## SnGe11 (P3m1)
PET-MAD-S 1.6 (machine-learned potential) results
Voigt–Reuss–Hill shear modulus: 34.49 GPa
Young's modulus (Voigt–Reuss–Hill average): 86.05 GPa
second-order elastic constant C11: 104.9 GPa
second-order elastic constant C12: 36.57 GPa
second-order elastic constant C13: 24.72 GPa
second-order elastic constant C33: 129.8 GPa

## CrVBi2 (#164)
PET-OMat-S (machine-learned potential) results
Voigt–Reuss–Hill shear modulus: 31.03 GPa
Young's modulus (Voigt–Reuss–Hill average): 81.35 GPa
second-order elastic constant C11: 97.57 GPa
second-order elastic constant C12: 60.17 GPa
second-order elastic constant C13: 58.45 GPa
second-order elastic constant C33: 95.50 GPa

## TaWCo6 (#123)
EAM (force field) results
Voigt–Reuss–Hill shear modulus: 53.57 GPa
Young's modulus (Voigt–Reuss–Hill average): 148.3 GPa
second-order elastic constant C11: 234.8 GPa
second-order elastic constant C12: 193.1 GPa
second-order elastic constant C13: 207.8 GPa
second-order elastic constant C33: 232.8 GPa

## MnSiO4 (Cmmm)
DFT-PBE results
remark: not the ground state
Voigt–Reuss–Hill shear modulus: 144.0 GPa
Young's modulus (Voigt–Reuss–Hill average): 361.7 GPa
highest spin moment of any atom: 2.659 μB
Poisson's ratio (Hill): 0.256
isotropic aggregate VP: 9.728 km s⁻¹
transverse elastic wave velocity in the polycrystal: 5.572 km s⁻¹

## HfPtS4 (#10)
MACE-MPA-0+D3(BJ) (machine-learned potential) results
Voigt–Reuss–Hill shear modulus: 23.04 GPa
Young's modulus (Voigt–Reuss–Hill average): 59.86 GPa
Poisson's ratio (Hill): 0.299

## Cu3In5 (#6)
PET-OMat-S (machine-learned potential) results
Voigt–Reuss–Hill shear modulus: 8.99 GPa
Young's modulus (Voigt–Reuss–Hill average): 25.40 GPa

## Hg2SSe (#115), same cell size and shape as Cd2SSe
DFT-PBEsol results
remark: doubtful: the k-mesh, or the interpolation on it, may be too coarse
Voigt–Reuss–Hill shear modulus: 13.17 GPa
Young's modulus (Voigt–Reuss–Hill average): 37.41 GPa
second-order elastic constant C33: 86.93 GPa
second-order elastic constant C44: 21.54 GPa
transverse elastic wave velocity in the polycrystal: 1.271 km s⁻¹
θD from elastic constants: 144.8 K

## Ni5Au2 (#12)
EAM (force field) results
Voigt–Reuss–Hill shear modulus: 39.68 GPa
Young's modulus (Voigt–Reuss–Hill average): 108.5 GPa

## CsLi6BiO6 (#166)
MACE-MPA-0 (machine-learned potential) results
Voigt–Reuss–Hill shear modulus: 55.00 GPa
Young's modulus (Voigt–Reuss–Hill average): 135.9 GPa
second-order elastic constant C11: 161.9 GPa
second-order elastic constant C12: 57.62 GPa
second-order elastic constant C13: 36.92 GPa
second-order elastic constant C33: 185.0 GPa

## Fe2Co2Ni (#107)
EAM (force field) results
Voigt–Reuss–Hill shear modulus: 53.84 GPa
Young's modulus (Voigt–Reuss–Hill average): 145.6 GPa
second-order elastic constant C11: 181.2 GPa
second-order elastic constant C12: 153.9 GPa
second-order elastic constant C13: 156.1 GPa
second-order elastic constant C33: 187.5 GPa

## InGa3Se4 (#156)
SevenNet-0+D3(BJ) (machine-learned potential) results
Voigt–Reuss–Hill shear modulus: 15.22 GPa
Young's modulus (Voigt–Reuss–Hill average): 39.22 GPa
second-order elastic constant C11: 73.98 GPa
second-order elastic constant C12: 28.55 GPa
second-order elastic constant C13: 11.28 GPa
second-order elastic constant C33: 43.61 GPa

## Sc2GeSiO7 (#8)
SevenNet-0 (machine-learned potential) results
Voigt–Reuss–Hill shear modulus: 57.34 GPa
Young's modulus (Voigt–Reuss–Hill average): 151.7 GPa
Poisson's ratio (Hill): 0.323
isotropic aggregate VP: 7.694 km s⁻¹
transverse elastic wave velocity in the polycrystal: 3.935 km s⁻¹
θD from elastic constants: 568.0 K

## Zr2TaC (#194)
SevenNet-0 (machine-learned potential) results
Voigt–Reuss–Hill shear modulus: 25.88 GPa
Young's modulus (Voigt–Reuss–Hill average): 73.47 GPa
second-order elastic constant C11: 230.8 GPa
second-order elastic constant C12: 127.8 GPa
second-order elastic constant C13: 114.3 GPa
second-order elastic constant C33: 201.5 GPa

## defect chalcopyrite cadmium indium telluride (#82)
MACE-MPA-0 (machine-learned potential) results
Voigt–Reuss–Hill shear modulus: 12.70 GPa
Young's modulus (Voigt–Reuss–Hill average): 32.56 GPa
second-order elastic constant C11: 33.80 GPa
second-order elastic constant C12: 18.57 GPa
second-order elastic constant C13: 20.89 GPa
second-order elastic constant C33: 36.88 GPa

## MnFe2Ni9 (#164)
SevenNet-l3i5 (machine-learned potential) results
Voigt–Reuss–Hill shear modulus: 79.71 GPa
Young's modulus (Voigt–Reuss–Hill average): 209.4 GPa
second-order elastic constant C11: 323.2 GPa
second-order elastic constant C12: 136.8 GPa
second-order elastic constant C13: 109.9 GPa
second-order elastic constant C33: 327.1 GPa

## Sc4GaN5 (#166)
PET-MAD-S 1.6 (machine-learned potential) results
Voigt–Reuss–Hill shear modulus: 137.3 GPa
Young's modulus (Voigt–Reuss–Hill average): 338.8 GPa
second-order elastic constant C11: 427.5 GPa
second-order elastic constant C12: 123.1 GPa
second-order elastic constant C13: 94.62 GPa
second-order elastic constant C33: 431.6 GPa

## InSb (indium antimonide) (#216), same cell size and shape as GaSb
DFT-r2SCAN results
Voigt–Reuss–Hill shear modulus: 19.15 GPa
Young's modulus (Voigt–Reuss–Hill average): 54.11 GPa
second-order elastic constant C11: 118.2 GPa
second-order elastic constant C12: 95.44 GPa
second-order elastic constant C44: 27.16 GPa
expt.: unstrained InSb (zincblende, F-43m): shear modulus = 24.2 GPa (isotropic polycrystal average), Young's modulus = 61.9 GPa (isotropic polycrystal average)

## CdGa2O4 (I-4)
DFT-PBEsol results
Voigt–Reuss–Hill shear modulus: 26.53 GPa
Young's modulus (Voigt–Reuss–Hill average): 71.65 GPa
second-order elastic constant C11: 114.1 GPa
second-order elastic constant C12: 81.57 GPa
second-order elastic constant C13: 69.81 GPa

## TiWAs2 (#44)
PET-OMat-S (machine-learned potential) results
Voigt–Reuss–Hill shear modulus: 89.22 GPa
Young's modulus (Voigt–Reuss–Hill average): 224.5 GPa

## Li4ZrS3O (#36)
SevenNet-l3i5 (machine-learned potential) results
Voigt–Reuss–Hill shear modulus: 16.53 GPa
Young's modulus (Voigt–Reuss–Hill average): 43.57 GPa
Poisson's ratio (Hill): 0.318
isotropic aggregate VP: 5.106 km s⁻¹
transverse elastic wave velocity in the polycrystal: 2.639 km s⁻¹
θD from elastic constants: 335.8 K

## SiGe (#156)
GFN1-xTB (tight binding) results
Voigt–Reuss–Hill shear modulus: 37.83 GPa
Young's modulus (Voigt–Reuss–Hill average): 97.40 GPa
second-order elastic constant C11: 133.0 GPa
second-order elastic constant C12: 51.08 GPa
second-order elastic constant C13: 45.19 GPa

## K3NaS2O8 (#164)
DFT-PBEsol results
Voigt–Reuss–Hill shear modulus: 20.58 GPa
Young's modulus (Voigt–Reuss–Hill average): 51.50 GPa
second-order elastic constant C11: 65.48 GPa
second-order elastic constant C12: 24.58 GPa
second-order elastic constant C13: 14.58 GPa

## TaNb4C5 (#187)
PET-OMat-S (machine-learned potential) results
Voigt–Reuss–Hill shear modulus: 85.77 GPa
Young's modulus (Voigt–Reuss–Hill average): 232.4 GPa
second-order elastic constant C11: 416.0 GPa
second-order elastic constant C12: 174.2 GPa
second-order elastic constant C13: 168.2 GPa
second-order elastic constant C33: 570.5 GPa

## CdZn3O4 (#8)
MACE-MPA-0 (machine-learned potential) results
Voigt–Reuss–Hill shear modulus: 31.17 GPa
Young's modulus (Voigt–Reuss–Hill average): 85.67 GPa
Poisson's ratio (Hill): 0.374
isotropic aggregate VP: 5.195 km s⁻¹
transverse elastic wave velocity in the polycrystal: 2.329 km s⁻¹
θD from elastic constants: 328.9 K

## diamond cubic silicon
DFT-r2SCAN results
Voigt–Reuss–Hill shear modulus: 68.70 GPa
Young's modulus (Voigt–Reuss–Hill average): 167.0 GPa
second-order elastic constant C11: 168.6 GPa
second-order elastic constant C12: 62.65 GPa
second-order elastic constant C44: 81.74 GPa
expt.: shear modulus = 66.5 GPa, Young's modulus = 179 GPa (single crystal, 298 K, whisker), C11 = 166 GPa (diamond, ultrasonic wave propagation), C12 = 63.9 GPa (diamond cubic, single crystal, 300 K, picosecond acoustics phonon imaging), C44 = 79.6 GPa (diamond, single crystal, pure)

## Sr2ZrPbO6 (P4mm)
SevenNet-0 (machine-learned potential) results
Voigt–Reuss–Hill shear modulus: 35.94 GPa
Young's modulus (Voigt–Reuss–Hill average): 96.70 GPa
second-order elastic constant C11: 213.8 GPa
second-order elastic constant C12: 69.21 GPa
second-order elastic constant C13: 70.39 GPa
second-order elastic constant C33: 123.4 GPa

## NaIn3 (#221)
MACE-MPA-0 (machine-learned potential) results
Voigt–Reuss–Hill shear modulus: 9.19 GPa
Young's modulus (Voigt–Reuss–Hill average): 24.68 GPa
second-order elastic constant C11: 36.05 GPa
second-order elastic constant C12: 21.27 GPa
second-order elastic constant C44: 10.63 GPa
Poisson's ratio (Hill): 0.343

## bct C (I4/mmm)
GFN1-xTB (tight binding) results
Voigt–Reuss–Hill shear modulus: 429.7 GPa
Young's modulus (Voigt–Reuss–Hill average): 999.0 GPa
second-order elastic constant C11: 1035 GPa
second-order elastic constant C12: 230.7 GPa
second-order elastic constant C13: 168.9 GPa
second-order elastic constant C33: 1239 GPa
expt.: C (diamond, Fd-3m): shear modulus = 535 GPa (isotropic average), Young's modulus = 1143 GPa (CVD)

## Ir2PtNiAl4 (#6)
PET-OMat-S (machine-learned potential) results
Voigt–Reuss–Hill shear modulus: 76.04 GPa
Young's modulus (Voigt–Reuss–Hill average): 200.0 GPa
Poisson's ratio (Hill): 0.315
isotropic aggregate VP: 5.033 km s⁻¹
transverse elastic wave velocity in the polycrystal: 2.616 km s⁻¹
θD from elastic constants: 362.2 K

## MnCo3PbSn3 (#146)
MACE-MPA-0 (machine-learned potential) results
Voigt–Reuss–Hill shear modulus: 23.86 GPa
Young's modulus (Voigt–Reuss–Hill average): 66.33 GPa
second-order elastic constant C11: 127.8 GPa
second-order elastic constant C12: 77.45 GPa
second-order elastic constant C13: 93.24 GPa
second-order elastic constant C33: 121.6 GPa

## Sc2GaAlN4 (#44)
PET-MAD-S 1.6 (machine-learned potential) results
Voigt–Reuss–Hill shear modulus: 156.6 GPa
Young's modulus (Voigt–Reuss–Hill average): 375.6 GPa
frequency of the highest optical mode at Γ in the computed cell: 773.4 cm⁻¹
energy relative to the P4/mmm ordering: -23.51 meV per atom
Poisson's ratio (Hill): 0.199
isotropic aggregate VP: 9.190 km s⁻¹

## InBP2 (#115)
DFT-PBE results
Voigt–Reuss–Hill shear modulus: 54.80 GPa
Young's modulus (Voigt–Reuss–Hill average): 137.4 GPa
second-order elastic constant C11: 169.8 GPa
second-order elastic constant C12: 32.01 GPa
second-order elastic constant C13: 61.87 GPa